{"compound": "Ba8Bi15PO48", "space_group": "P312", "method": "HSEsol", "energy of formation [eV per atom]": -1.4}
{"compound": "ilmenite CdTiO3", "space_group": "R-3", "method": "HSE06 hybrid DFT", "computed least direct gap [eV]": 4.79, "expt.": "CdTiO3 (R-3): band gap = 4.0 eV (film, 151.04 nm, UV-Vis transmission)"}
{"compound": "zinc tin sulfide (Zn2SnS4)", "space_group": "I-42m", "method": "r2SCAN meta-GGA", "energy of formation [eV per atom]": -0.7}
{"compound": "copper indium telluride (Cu3InTe4)", "space_group": "I-42m", "system": "(102)-oriented surface", "method": "RPBE", "remark": "relaxed again to a volume 9% larger than its try's", "adsorption energy of H by RPBE [eV]": 0.15}
{"compound": "ZrNb7", "space_group": "R-3m", "system": "neutral Nb vacancy", "method": "r2SCAN meta-GGA", "change of the net moment by a vacancy [μB]": 0.00}
{"compound": "Cu2InBS4", "space_group": "I-4", "method": "HSE06 hybrid DFT", "net moment [μB per atom]": 0.0}
{"compound": "intermetallic TaNb6Au", "space_group": "Pm-3", "system": "(201)-oriented surface", "method": "r2SCAN meta-GGA", "surface energy [J/m²]": 2.4}
{"compound": "GePd4Sb", "space_group": "Pnma", "system": "(012)-oriented surface", "method": "RPBE", "work function [eV]": 4.4}